DFT-HSE06 predicts that orthorhombic potassium tetrathioantimonate has a unit cell dimension a of 10.835 Å, a length of lattice vector b of 11.482 Å and a cell length c of 7.774 Å. As measured, it has a = 10.712, b = 11.289, c = 7.705 Å (diffraction, on the paper's own axes).